With mBEEF, we obtain for CaScAu2Pb2 in P-3m1 a volume of 23.9 Å³ per atom. Calculations on Co2FePd5 in I4/mmm with HSEsol yield a DOS within ~0.2 eV of EF of 0.312 states/eV per atom, a spin polarisation in the vicinity of the Fermi level of -50.04 % and a largest single-site spin moment (m_max) of 3.815 μ_B. Calculations on CaSnO3 in R-3 with rigid-ion Morse (force field) yield a volume of 13.4 Å³ per atom. As measured, it has a volume of 13.29 Å³/atom (diffraction). Calculations on chalcopyrite magnesium silicon phosphide (uniaxial strain ∥ [110]: +1%) with SevenNet-0 (machine-learned potential) yield a volume of 21.2 Å³ per atom. In the lab, unstrained MgSiP2 (I-42d) shows a volume of 20.65 Å³/atom (diffraction). With HSE06+D3(BJ), we obtain for Y2S2BrI in Pmm2 (on the lattice of Sc2S2BrI) a theoretical band-gap energy of 2.66 eV. With r2SCAN meta-GGA, we obtain for Ti2Sn in P63/mmc a volume of 18.1 Å³ per atom. Measurements on it find a volume of 17.81 Å³/atom (diffraction). With r2SCAN meta-GGA, we obtain for Zr2AuAg in Pmm2 (at the lattice parameters of Zr2AuZn) a room-temperature resistivity of 51.4 uOhm cm. With r2SCAN meta-GGA, we obtain for Zr2InN in R-3m a K0 of 140 GPa. Calculations on Be5STe4 in R3m with HSEsol yield a theoretical band-gap energy of 2.30 eV. Calculations on Ca2AgCuP2 in P-6m2 with DFT (PBEsol) yield a lowest Γ-point phonon frequency excluding acoustic modes (imaginary reported as negative) of 68.01 cm⁻¹. With DFT (PBEsol), we obtain for Al3SeS in P2/m a theoretical band-gap energy of 0.00 eV. Calculations on TaCuZn2 in P4/mmm with HISS yield a DOS within ~0.2 eV of EF of 0.293 states/eV per atom and a mean Fermi speed of 8.186 10⁵ m/s. Calculations on SnWMoSe6 in Cm with HISS yield a theoretical minimum vertical band gap of 1.119 eV. Calculations on Sr2Pd3Ge in R-3m with SevenNet-l3i5 (machine-learned potential) yield a K0 of 78 GPa. With DFT (PBEsol), we obtain for Sr4HfGe3O12 in P-1 (at the lattice parameters of Ca4HfGe3O12) a lowest Γ-point phonon frequency excluding acoustic modes (imaginary reported as negative) of 55.20 cm⁻¹, a mean clamped-ion dielectric constant of 4.402 and a directionally averaged long-wavelength refractive index of 2.098. Calculations on cuprous chromite (CuCrO2) in Cmcm (uniaxial strain ∥ [100]: -1.5%) with DFT (PBEsol) yield a volume of 10.4 Å³ per atom. In the lab, unstrained CuCrO2 (R-3m) shows a volume of 10.91 Å³/atom (diffraction).